{"formula": "alpha-germanium(II) selenide", "sg": "Pnma", "case": "2D form, 1 layer thick", "xc": "HSE06", "electron affinity (EA) [eV]": 3.20, "measured": "GeSe (Pnma): electron affinity 4.27 eV (ionisation energy less the band gap)"}
{"formula": "2H-WSSe", "case": "2D form, 3 ML", "xc": "r2SCAN", "remark": "doubtful", "electron affinity (EA) [eV]": 3.44}
{"formula": "Ge2SiC (11-20)", "sg": "P3m1", "case": "t_film = 3.6 Å", "xc": "RPBE", "electron affinity (EA) [eV]": 4.28}
{"formula": "BAlP2 (11-20)", "sg": "R3m", "case": "t_film = 7.0 Å", "xc": "PBE", "electron affinity (EA) [eV]": 4.57}
{"formula": "GeSi2", "sg": "P-3m1", "case": "(11-20) surface, 7.8 Å film, hydrogen-capped", "xc": "SCAN", "electron affinity (EA) [eV]": 3.41}
{"formula": "cotunnite-type calcium dihydride (010)", "case": "t_film = 7.1 Å", "xc": "PBEsol+D3(BJ)", "electron affinity (EA) [eV]": 1.39}
{"formula": "zirconium(IV) selenide", "case": "2D form", "xc": "HSE06@PBE", "electron affinity (EA) [eV]": 4.69}
{"formula": "Cd2ZnS2Se", "sg": "Imm2", "case": "(010) surface, 4.1 Å film", "xc": "PBE", "electron affinity (EA) [eV]": 3.71}